DFT (PBE) predicts that Al2GaAs3 (I-4m2, tetragonal) has a harmonic mean of the directional hole effective masses of 0.187 m_0. PW91 gives ScTaO4 (scandium tantalate) (P-4m2, tetragonal) a V/N of 10.8 Å^3/atom. DFT (PBEsol) gives VPt4Si3 (Pm, monoclinic) a magnetic moment per atom of 0.22 μ_B/atom. MACE-MPA-0 (machine-learned potential) gives ordered Mg0.8Zn0.2Se (I4/m, tetragonal) (remark: without LO-TO splitting) a maximum zone-center phonon frequency (no LO-TO splitting) of 214 cm⁻¹. DFT (PBE) gives LaSbAl2O6 (R32, rhombohedral) a calculated band-gap energy of 1.75 eV. DFT (PBE) gives HfCoO3 (R3c, rhombohedral) a maximum site-projected spin moment of 2.455 Bohr magnetons. r2SCAN meta-GGA gives ordered Ga0.25Al0.75N (Pm, monoclinic) (shear strain of +3.6% between the [100] and [010] directions) a nearest-neighbor distance averaged over all atoms of 1.890 Å, a d_min(Al–first shell) of 1.876 Å and a first-shell Al bond distance (max.) of 1.909 Å. MACE-MPA-0 (machine-learned potential) gives TiSiO4 (titanium orthosilicate) (Cmmm, orthorhombic) (remark: without LO-TO splitting) a maximum zone-center phonon frequency (no LO-TO splitting) of 833 cm⁻¹. r2SCAN meta-GGA predicts that SnKSb (P63mc, hexagonal) has a K_0 of 24 GPa. DFT (PBE) predicts that Re (rhenium) (P63/mmc, hexagonal) has a length of lattice vector a of 2.775 Å, a c-axis lattice parameter of 8.952 Å, a calculated density of 20.71 g/cc, a nearest-neighbor distance averaged over all atoms of 2.752 Å, a d_min(Re–first shell) of 2.752 Å and a first-shell Re bond distance (max.) of 2.775 Å. Experiment gives Re (hexagonal, P63/mmc) a density of 21 g/cm³ (293.15 K). PET-OMAD-S (machine-learned potential) predicts that SrLuCuS3 (Cmcm) (+3% biaxial strain in the (001) plane) has a V/N of 21.3 Å^3/atom. Experiment gives unstrained SrLuCuS3 (Cmcm) a volume of 21.15 Å³/atom (298 K, diffraction). PET-OMAD-S (machine-learned potential) predicts that LiPtMg2 (P63/mmc, hexagonal) has a polycrystalline shear modulus in the Voigt-Reuss-Hill approximation of 24.85 GPa, an isotropic Young's modulus in the Voigt–Reuss–Hill (VRH) scheme of 66.01 GPa, an elastic stiffness constant C11 of 92.05 GPa, an elastic stiffness constant C12 of 51.58 GPa, an elastic stiffness constant C13 of 40.27 GPa and an elastic stiffness constant C33 of 131.2 GPa. PBE+D3(BJ) predicts that ZrSrO2Br2 (P4mm, tetragonal) has a V/N of 20.2 Å^3/atom. RPBE gives Co9Mg5P7 (P-6, hexagonal) an average DOS within approximately ±0.4 eV of the Fermi level of 0.637 states/eV per atom. HSE06@PBE predicts that Pb3S2Se (I4/mmm, tetragonal) (+1.5% [001] uniaxial strain) has a calculated minimum direct energy gap of 0.755 eV. rigid-ion Morse (force field) gives ZnSc2SiO6 (P21/c, monoclinic) (shear strain of +1.5% between the [100] and [010] directions) a ΔE vs. the undeformed cell of 0.680 meV/atom and a τ_shear of 1.455 GPa. r2SCAN meta-GGA predicts that Mo2NiAg2O8 (P-1, triclinic) has a maximum site-projected spin moment of 1.700 Bohr magnetons. DFT (PBEsol) predicts that In2AuAg5 (C222, orthorhombic) (+0.8% [010] uniaxial strain) (remark: doubtful) has a ΔE vs. the undeformed cell of 0.144 meV/atom. SevenNet-l3i5 (machine-learned potential) predicts that ScAuF4 (R-3m, rhombohedral) has a minimum optical phonon frequency ω_min at the Γ point (imaginary modes negative) of 53.48 cm⁻¹. DFT-LDA gives MnSe (I-4m2) (-1% biaxial strain in the (110) plane) a magnetic moment per atom of 0.00 μ_B/atom. r2SCAN meta-GGA gives Ta (tantalum) (Fm-3m, cubic) an average DOS within approximately ±0.2 eV of the Fermi level of 1.100 states/eV per atom and an average band velocity magnitude at E_F of 5.859 10⁵ m/s. MACE-MPA-0 (machine-learned potential) predicts that NaCl-type sodium iodide has a V/N of 34.9 Å^3/atom. In experiments on it, the volume is 33.90 Å³/atom (diffraction). DFT-LDA gives AlCu (P-6m2) a V/N of 12.8 Å^3/atom. In the lab, AlCu (C2/m) shows a volume of 14.03 Å³/atom (diffraction). DFT-LDA gives Y2MgTe4 (P-6m2, hexagonal) (+2% (0001) biaxial strain) (remark: doubtful: the result may have an error that comes from the set-up or the analysis) an average electron effective mass of 0.93 m_0. optB88-vdW predicts that Ga3B3N4P2 (P3m1, trigonal) has an average DOS within approximately ±0.4 eV of the Fermi level of 0.228 states/eV per atom. DFT (PBE) predicts that Zn2IrLi (Fm-3m, cubic) has a calculated density of 9.948 g/cc, a nearest-neighbor distance averaged over all atoms of 2.615 Å, a length of lattice vector a of 6.039 Å and an average of the 8 shortest interatomic distances from the Zn site of 2.615 Å. DFT (PBE) predicts that Cd7HgS6Se2 (Cm, monoclinic) has a calculated density of 5.136 g/cc, a nearest-neighbor distance averaged over all atoms of 2.582 Å, a length of lattice vector a of 28.64 Å, a lattice parameter b of 4.248 Å, a c-axis lattice parameter of 7.356 Å and a lattice parameter β (conventional cell) of 104.9 °. DFT (PBE) predicts that NiRuGe2 (P21, monoclinic) (-3% (010) biaxial strain) has a calculated band-gap energy of 0.00 eV. r2SCAN meta-GGA gives B3 aluminum antimonide a calculated minimum direct energy gap of 1.844 eV. In the lab, it shows a smallest direct gap of 2.3 eV (zincblende, 0 K, at zone centre). r2SCAN meta-GGA predicts that Hf3C2N (C2/m) (+0.75% biaxial strain in the (010) plane) has a first-shell Hf bond distance (max.) of 2.330 Å and an out-of-plane strain ε_⊥ for the (010) orientation of -0.339 %. DFT (PBEsol) gives gamma-copper(I) bromide (+2% (001) biaxial strain) a V/N of 22.0 Å^3/atom. As measured, unstrained CuBr (F-43m) has a volume of 23.03 Å³/atom (diffraction). MACE-MPA-0 (machine-learned potential) predicts that Sn2CdMgO6 (R3, rhombohedral) (+2% (0001) biaxial strain) has a V/N of 12.8 Å^3/atom.